Simulation summary

r2SCAN+rVV10 gives Sr2MgP2 (space group Cmc2_1) a me*[100] of 0.20 m_0, a me* along c of 0.78 m_0 and an electron effective mass along [010] of 0.92 m_0.

DFT (r2SCAN) gives La2Zn17 (space group R-3m) a volume per atom of 16.3 Å^3/atom. In experiments on it, the volume is 16.89 Å³/atom (diffraction).

hybrid DFT (HSE06) predicts that Sr2CuRuO6 (space group C2/m) has a calculated min. direct gap of 1.42 eV.

DFT (r2SCAN) predicts that Ra4Au3 (space group C2/m) has an average QTAIM atomic volume of Ra of 45.2 Å3 and an average QTAIM atomic volume of Au of 46.6 Å3.

DFT (r2SCAN) gives Y2CrZnC (space group P4/mmm) a volume per atom of 19.4 Å^3/atom.

r2SCAN+rVV10 predicts that TlAgNpBr6 (space group P-31c) has an electron band mass of 18.00 m_0.

DFT (r2SCAN) gives Rb2CdPuO6 (space group Fm-3m) a saturation magnetisation μ_0M_s of 0.15 T and a degree of spin polarisation at the Fermi energy of -100 %.

r2SCAN+rVV10 predicts that RbTlGa2Br8 (space group R-3) has a rubidium 4p occupation number per atom of 6.0, a Rb 4p-band center vs. VBM (occupied states) of -9.37 eV, a thallium 6s occupation number per atom of 2.0, a Tl 6s-band center vs. VBM (occupied states) of -3.14 eV, a thallium 6p occupation number per atom of 0.7 and a gallium 4s occupation number per atom of 0.9.

DFT (r2SCAN) predicts that thortveitite-type Sc2Ge2O7 has an electron band mass of 2.60 m_0.

DFT (r2SCAN) gives Cu2Au2In (space group C2/m) a copper electric field gradient (Vzz) of 1.55 ×10²¹ V/m², a η of the EFG at Cu of 0.57, a magnitude of the Cu quadrupole coupling constant of 8.22 MHz, a highest Cu NQR frequency of 4.33 MHz, an indium electric field gradient (Vzz) of 4.83 ×10²¹ V/m² and a η of the EFG at In of 0.34.

DFT (r2SCAN) predicts that Li8PuS6 (space group R-3) has a sulfur electric field gradient (Vzz) of 1.35 ×10²¹ V/m², a η of the EFG at S of 0.84, a magnitude of the S quadrupole coupling constant of 2.26 MHz and a highest S NQR frequency of 1.26 MHz.

DFT (r2SCAN) predicts that NaAc4AuO8 (space group Cmmm) has a minimum gold–oxygen bond distance d_min of 2.01 angstrom, a minimum sodium–oxygen bond distance d_min of 2.23 angstrom and a minimum actinium–oxygen bond distance d_min of 2.49 angstrom.

DFT (r2SCAN) gives Sr3Ta2O7 (space group I4/mmm) an elastic tensor component C11 of 346 GPa, an elastic tensor component C12 of 74.0 GPa, an elastic tensor component C13 of 88.4 GPa, an elastic tensor component C33 of 288 GPa, an elastic tensor component C44 of 58.5 GPa and an elastic tensor component C66 of 53.3 GPa.

DFT (r2SCAN) predicts that PtSbSe (space group P3m1) has an interband imaginary permittivity ε″ at 0.5 eV of 2.8, an interband imaginary permittivity ε″ at 0.75 eV of 26, an interband imaginary permittivity ε″ at 1 eV of 24, an interband imaginary permittivity ε″ at 1.25 eV of 27, an interband imaginary permittivity ε″ at 1.5 eV of 24 and an interband imaginary permittivity ε″ at 2 eV of 30.

DFT (r2SCAN) gives NiIr2Sn4 (space group R-3m) a nickel electric field gradient (Vzz) of -5.38 ×10²¹ V/m², a η of the EFG at Ni of 0.00, a magnitude of the Ni quadrupole coupling constant of 21.1 MHz and a highest Ni NQR frequency of 10.5 MHz.

hybrid DFT (HSE06) gives TlRuBrCl6 (space group P1) a calculated Eg of 1.64 eV.